First-principles data

* orthorhombic Ni$_4$Nb$_2$O$_9$ (Pbcn): r2SCAN+rVV10 mean atomic volume 10.4 Å3/atom [lab value: volume = 10.57 Å³/atom (diffraction)]
* orthorhombic Ti$_3$RuO$_8$ (Immm): r²SCAN mean atomic volume 10.5 Å3/atom
* monoclinic KSbO$_2$ (C2/c): r²SCAN mean atomic volume 18.8 Å3/atom
* triclinic RhSn$_8$Ge$_{15}$O$_{48}$ (P1): r²SCAN mean atomic volume 13.2 Å3/atom
* InGaSe3 (P61): HSE mean atomic volume 27.6 Å3/atom
* monoclinic Cu$_2$ZrTe$_3$ (C2/m): GGA-PBEsol mean atomic volume 24.0 Å3/atom
* NiBe3Cd4Sn8P16 (I-4): r²SCAN mean atomic volume 22.6 Å3/atom
* TiOsP (P-62m): r²SCAN mean atomic volume 13.8 Å3/atom
* tetragonal Cs$_2$HgO$_2$ (I4/mmm): r²SCAN mean atomic volume 28.4 Å3/atom [lab value: volume = 27.46 Å³/atom (diffraction)]
* CuCdVO4 (Cmcm): r²SCAN mean atomic volume 12.5 Å3/atom [lab value: volume = 12.72 Å³/atom (diffraction)]
* tetragonal Y$_2$Ge$_2$O$_7$ (P4$_3$2$_1$2): r²SCAN mean atomic volume 13.1 Å3/atom [lab value: volume = 13.01 Å³/atom (295 K, diffraction)]
* orthorhombic LaMg$_2$Pd (Cmcm): r²SCAN mean atomic volume 23.8 Å3/atom
* monoclinic LaSbS$_3$ (P2$_1$/c): r²SCAN mean atomic volume 24.0 Å3/atom
* CuRhSnS4 (P4122): HSE mean atomic volume 18.7 Å3/atom
* monoclinic KPt$_2$In$_3$ (C2/m): r²SCAN mean atomic volume 23.5 Å3/atom
* stannite Cu$_2$HgGeS$_4$ (I-42m): r2SCAN+rVV10 mean atomic volume 19.6 Å3/atom [lab value: volume = 19.84 Å³/atom (diffraction)]
* tetragonal Ag$_8$Cu$_8$Zn$_7$ZrSn$_8$Se$_{32}$ (I-4): r2SCAN+rVV10 mean atomic volume 24.6 Å3/atom
* monoclinic Ca$_3$Mg$_7$Ag$_4$ (C2/m): r²SCAN mean atomic volume 23.7 Å3/atom
* triclinic AgGa$_7$Al$_8$Sb$_{16}$ (P1): GGA-PBEsol mean atomic volume 28.9 Å3/atom
* B2 YAu (Pm-3m): r²SCAN mean atomic volume 23.0 Å3/atom [lab value: volume = 22.54 Å³/atom (diffraction)]
* hexagonal CaAg$_2$Al$_3$ (P6/mmm): GGA-PBEsol mean atomic volume 18.9 Å3/atom
* monoclinic Hf$_6$Nb$_{30}$C$_{36}$O (Cm), spin-restricted: r²SCAN mean atomic volume 11.4 Å3/atom
* tetragonal In$_2$GeTe (I-42d): HSE06+D3 mean atomic volume 31.2 Å3/atom
* hexagonal Hf$_2$TiN$_3$ (P6$_3$mc): r²SCAN mean atomic volume 10.9 Å3/atom